Formula  Symmetry  System  Theory  Remark  Result
HfFeSi  Pnma  -  r²SCAN  -  ΔH_f -0.69 eV/atom
Ru5CuAl6  Immm  (001) surface  RPBE  -  E_surf 1.96 J m⁻²
Ir3Zn5  Cmmm  -  r²SCAN  -  K_0 194 GPa
dicobalt boride  I4/mcm  (101) facet  r²SCAN  -  E_surf 2.79 J m⁻²
keatite (silicon dioxide)  P43212  pH: 7  a Pourbaix diagram (r²SCAN, with tabulated energies of ions and oxides)  -  energy above the Pourbaix hull at pH = 7 and E = 1.23 V 0.05 eV/atom; fraction of atoms, not counting oxygen and hydrogen, that pass into solution or the gas phase at pH 7 and a potential of 1.23 V 100 %; volume of oxygen-bearing solid decomposition products relative to the original volume at 1.23 V and pH 7 0.0
zinc aluminum telluride  I-4  carriers: electrons  HSE06  -  smallest HSE06 direct gap between the first and second conduction bands near the band edge (up to 5 eV) 0.21 eV
ScZrAu4  P4/mmm  -  r²SCAN  -  volume per atom 18.5 A^3/atom
La2TiN3  Immm  -  r²SCAN  -  volume per atom 15.8 A^3/atom
CeCr(BO3)2  R-3  -  r²SCAN+U  -  highest magnetic moment on any atom 2.47 μ_B; saturation magnetic polarisation J_s 0.43 T; energy change from FM to the most stable non-FM ordering 2 meV per magnetic atom
CZSiS  Pmn21  -  HSE06 with spin-orbit coupling where it matters, at 300 K  -  valence-band DOS effective mass m_d* from HSE06 1.26 m0
Zr5Sn3C  P63/mcm  (11-20) facet  r²SCAN+rVV10  -  work function Φ 4.49 eV
magnesium metastannate  R3c  -  HSE06  -  HSE06 conduction-band complexity factor 1; smallest principal electron effective mass (HSE06) 0.32 m0; HSE06 electron effective mass along the heaviest direction 0.33 m0; assured electron Fermi-surface complexity factor N_v*K* at the HSE06 level 1; assured m*_DOS,e (HSE06) 0.32 m0; smallest HSE06 direct gap between the first and second conduction bands near the band edge (up to 5 eV) 4.00 eV
Tl3BO3  P63/m  -  r²SCAN  -  crystallographic density D_x 7.94 g/cm³; energy relative to competing phases -44 meV atom⁻¹; crystal binding energy relative to isolated atoms 4.45 eV/atom
Nb15SiB16  Cmm2  -  r²SCAN  -  ΔH_f -0.74 eV/atom
Lu2IrAg  Fm-3m  (211) facet  r²SCAN+rVV10  -  E_surf 1.68 J m⁻²
CeTe2I2  C2/m  -  r²SCAN+rVV10  the magnetic order is undecided  highest magnetic moment on any atom 0.68 μ_B; saturation magnetic polarisation J_s 0.00 T
Li2AuSn  F-43m  -  r²SCAN  -  modulus of elasticity in shear 29 GPa; Young's modulus E 77 GPa
Ag8GaAl2  P21/m  (10-2) surface  r²SCAN  -  work function Φ 4.44 eV
K2NiF4-type barium orthoplumbate  -  (100) facet  r²SCAN+rVV10  -  E_surf 0.94 J m⁻²
OsIn32As7P24  P2  (101) facet  r²SCAN+rVV10  -  E_surf 0.79 J m⁻²
Mg2CdS3  Fdd2  -  G₀W₀@r²SCAN  -  calculated electronic energy gap E_g in the G0W0 approximation 4.30 eV
Li2Sr3Sn5  P4/mbm  -  r²SCAN  -  crystallographic density D_x 5.22 g/cm³; energy relative to competing phases 54 meV atom⁻¹; crystal binding energy relative to isolated atoms 3.07 eV/atom; DOS at the Fermi level 0.47 per eV per atom
MnFe2Ge3  Cmmm  isolated Te solute atom  r²SCAN  -  E_sol(Te_Ge) 0.31 eV; solution energy of Te on the Ge site at saturation 1.15 eV; volume change per Te atom substituting for Ge 8.6 Å3
Cu6TaO8  I422  -  r²SCAN  -  ΔH_f -1.16 eV/atom
Zr2Fe3Al  P63/mmc  -  r²SCAN  -  volume per atom 15.3 A^3/atom
HgCd2Te3  Cc  -  G0W0 with spin-orbit coupling  -  calculated bandgap 0.79 eV
ScZr3N4  Pm-3m  Fe interstitial (Fe(i))  r²SCAN  -  ΔV_rel(Fe_i) 14.5 Å3; total magnetic moment of the cell with one extra Fe atom relative to the pristine cell 0.00 μ_B
chalcopyrite zinc silicon diarsenide  I-42d  (102) facet  r²SCAN+rVV10  -  E_surf 0.95 J m⁻²
NbMo  Cmmm  -  r²SCAN  -  crystallographic density D_x 9.41 g/cm³; energy relative to competing phases 49 meV atom⁻¹; crystal binding energy relative to isolated atoms 6.11 eV/atom; DOS at the Fermi level 0.59 per eV per atom
ScMo  P4/nmm  -  r²SCAN  -  ΔH_f 0.02 eV/atom
Cd2Ga2Se5  P21  -  the study of doping limits (r²SCAN+rVV10, against HSE06's band edges)  -  n-type pinning energy below the CBM 0.25 eV; p-type Fermi level limit above E_v 0.54 eV
CdSiP2  I-42d  (110) surface  band alignment in G0W0 (on r²SCAN's bands)  -  quasiparticle ionisation energy (IE) from G_0W_0 6.20 eV; G0W0 electron affinity 4.11 eV